NbGa [Cmcm] | PBEsol | lowest optical phonon at the zone centre (negative if imaginary) 95.70 cm⁻¹
2H-TaS2, (0001) in-plane biaxial strain of +3%, no out-of-plane cell relaxation | MS1 | density of states within about 0.2 eV of the Fermi level 0.856 states/eV per atom
CdBe3Te4 [Pmm2] | PET-OMat-S (machine-learned potential) | bulk modulus 49 GPa
LiZnN [F-43m] | LDA | volume 9 Å³/atom; vs experimental value: volume = 9.67 Å³/atom (diffraction)
Be2FrBO3F2 [R32] | r²SCAN+D3(BJ) | volume 14 Å³/atom
MgIn2HfO6 [R3], -1.5% uniaxial strain along [11-20] | r2SCAN | energy relative to the unstrained cell 1.746 meV/atom | uniaxial stress, positive in tension -3.051 GPa
AgCaO2 [P4/mmm] | LDA | density of states within about 0.2 eV of the Fermi level 0.147 states/eV per atom
ZnSrOTe [P6_3mc], biaxial ε∥ = -0.75%, (10-10) plane | HSE06+BSE | refractive index at 589 nm with excitons 2.735
Ca4AgAu3P4 [Imm2] | PET-MAD-S 1.6 (machine-learned potential) | formation energy -1.0 eV/atom
SnY2C [R-3m] | PBEsol | density of states within about 0.2 eV of the Fermi level 0.369 states/eV per atom | mean Fermi velocity 5.193 10⁵ m/s | shear modulus (Hill average) 51.19 GPa | Young's modulus (Hill average) 127.4 GPa | elastic constant C11 160.9 GPa | elastic constant C12 47.98 GPa
VSeTe [P3m1] | PBEsol+SOC | net magnetic moment 0.3 μB/atom
SnHf3 [Pm-3m] | r2SCAN | density of states within about 0.2 eV of the Fermi level 0.794 states/eV per atom | mean Fermi velocity 3.321 10⁵ m/s | Drude plasma energy (mean over directions) 3.649 eV | Drude plasma energy (in the basal plane) 3.639 eV | Drude plasma energy (along c) 3.669 eV | resistivity times mean free path, ρλ (mean over directions) 16.40 10⁻¹⁶ Ω m²
CdGaAsSe [R3m] | PBEsol | volume 25 Å³/atom
Zn2Ag4Si2Se3S5 [P1], +4.5% uniaxial deformation along [100], cell otherwise fixed | r²SCAN0 | calculated smallest direct gap 3.386 eV
half-Heusler PtMgSb | PBEsol (remark: without LO-TO splitting) | highest zone-center phonon frequency 241 cm-1
Cd3Mg2Se5 [R-3m] | DD-r²SCANH | calculated smallest direct gap 1.871 eV
W2Zr3 [I4/mmm] | r2SCAN | density of states within about 0.2 eV of the Fermi level 1.379 states/eV per atom
Mn2IrIn [F-43m] | PET-OMat-S (machine-learned potential) (remark: not the ground state) | lowest optical phonon at the zone centre (negative if imaginary) 126.3 cm⁻¹
Rh2TaMg [P4/mmm] | PBEsol | lowest optical phonon at the zone centre (negative if imaginary) 108.2 cm⁻¹
CaCo2SiSb [I4mm], +1.2% biaxial strain in the (001) plane | PBEsol+DMFT | largest lasting moment of a d shell in the paramagnet 0.218 μB | largest instantaneous moment of a d shell 1.376 μB | mass enhancement of the quasiparticles 1.412
Tl3AsO4 [P6_3] | r2SCAN | formation energy -1.2 eV/atom
SnCdS2 [P4/mmm] | PET-OMAD-S (machine-learned potential) | lowest optical phonon at the zone centre (negative if imaginary) 51.93 cm⁻¹
MgTiIrAl [F-43m], +2.4% biaxial strain in the (001) plane, other dimensions held | r2SCAN | mean distance to the nearest neighbour 2.734 Å | shortest distance from Al to its first shell of neighbours 2.734 Å | longest distance from Al to its first shell of neighbours 2.734 Å
ZnHg2MgTeS3 [Cm] | HSE06 | calculated band gap 1.4 eV
GaInSb2 [Pmm2] | PBEsol | volume 25 Å³/atom
RuMoV2 [P4/mmm] | LAK (remark: doubtful: it includes the strain energy of another functional's geometry) | formation energy -0.3 eV/atom
2H-NbS2 [P63/mmc] | r²SCAN+D3(BJ) | volume 19 Å³/atom
Cu5Ta [P4/mmm] | PET-MAD-S 1.6 (machine-learned potential) (remark: doubtful: it relaxed to a cell whose proportions differ from the given one's by over 8%) | shear modulus (Hill average) 40.86 GPa | Young's modulus (Hill average) 112.5 GPa | elastic constant C11 172.2 GPa | elastic constant C12 139.0 GPa | elastic constant C13 145.5 GPa | elastic constant C33 161.8 GPa
stannite-type SnZnCu2S4 | SevenNet-0 (machine-learned potential) | formation energy -0.5 eV/atom; vs experimental value: SnZnCu2S4 (I-4): formation enthalpy = -0.6058 eV/atom
AlIn5N6 [Pmm2] | r²SCAN0 | calculated smallest direct gap 1.844 eV
Al2CaS4 [I422] | PET-MAD-S 1.6 (machine-learned potential) | lowest optical phonon at the zone centre (negative if imaginary) 77.38 cm⁻¹ | mean lattice thermal conductivity at 300 K 2.750 W/(m K) | lattice thermal conductivity across the c axis at 300 K 1.195 W/(m K) | lattice thermal conductivity along the c axis at 300 K 5.860 W/(m K) | mean lattice thermal conductivity at 300 K with a single isotope of each element 2.769 W/(m K)
Pb2SSe [C2/m], -1% biaxial strain in the (001) plane | PBEsol | volume 27 Å³/atom